First-principles data

monoclinic Cl8 In1 Ta1 (P2) by PET-OMat-S+D3(BJ) (machine-learned potential) -> V/N 27.9 Å^3/atom
Sn2Cd3Se4Te (I4mm) by PET-MAD-S 1.6 (machine-learned potential) -> formation energy from the elements -0.50 eV atom⁻¹
orthorhombic Ge1 Sb2 Se1 Te3 (Imm2) by PET-OMat-S (machine-learned potential) -> lowest zone-center optical phonon frequency (negative if imaginary) -101.7 1/cm
tetragonal As1 Bi1 Ga2 (P-4m2), at p = 2 GPa by LDA (VWN) -> DOS within ~0.2 eV of E_F 0.414 states/eV per atom, average band velocity magnitude at E_F 9.833 10⁵ m/s
4H-SiC (P63mc), +1.6% uniaxial strain along [1-100] by PW91 -> V/N 10.6 Å^3/atom [expt.: unstrained SiC (24-layer polytype, R3m): volume = 10.37 Å³/atom (diffraction)]
WC-type NbN, at p = 12 GPa by AM05 -> DOS within ~0.2 eV of E_F 0.119 states/eV per atom, intraband plasma frequency ω_p (isotropic average) 1.800 eV, Drude ħω_p (c-axis component) 1.600 eV, ρ_0λ averaged over transport directions 51.82 10⁻¹⁶ Ω m², (ρλ)_ab 47.53 10⁻¹⁶ Ω m², c-axis resistivity–mean free path product 63.24 10⁻¹⁶ Ω m² [expt.: NbN (Fm-3m): plasma energy = 8.89 eV (film, Drude-Lorentz fit to a published dielectric function), plasma energy = 10.6 eV (film, ellipsometry)]
cubic Hf2 K1 La1 O6 (Fm-3m) by HSE06@PBE -> computed minimum vertical band gap 4.878 eV
double perovskite Ba2ZnMoO6 by LDA (remark: doubtful: it includes the strain energy of another functional's geometry) -> formation energy from the elements -2.71 eV atom⁻¹
rhombohedral Cd1 Se1 Sn1 Te1 (R3m) by LDA (remark: doubtful: it includes the strain energy of another functional's geometry) -> formation energy from the elements -0.30 eV atom⁻¹
trigonal Al3 As1 P2 (P3m1) by HSE06@PBE -> computed bandgap energy 2.06 eV
cubic Ag1 Co1 (Pm-3m) by r2SCAN -> DOS within ~0.2 eV of E_F 1.141 states/eV per atom, average band velocity magnitude at E_F 3.103 10⁵ m/s, spin polarisation near the Fermi level -73.57 %, highest spin moment of any atom 2.042 μB
half-Heusler TaFeSb, uniaxial strain ∥ [110]: -1.5% by LDA+SOC -> computed minimum vertical band gap 1.415 eV
TlMnF3 (Pm-3m) by r2SCAN -> highest spin moment of any atom 4.577 μB [expt.: ordered moment = 4.9 μB (cubic perovskite, for Mn, 4.2 K, neutron diffraction)]
rhombohedral Fe5 Mn2 (R-3m), uniaxial strain ∥ [0001]: +3% by r2SCAN (remark: doubtful) -> DOS within ~0.2 eV of E_F 1.732 states/eV per atom
Ag4FCl3 (P4/mmm), +0.5% biaxial strain in the (110) plane by SevenNet-0 (machine-learned potential) -> V/N 21.0 Å^3/atom
cubic Mn1 Os1 Ti2 (Fm-3m), at p = 6 GPa by SCAN -> computed bandgap energy 0.00 eV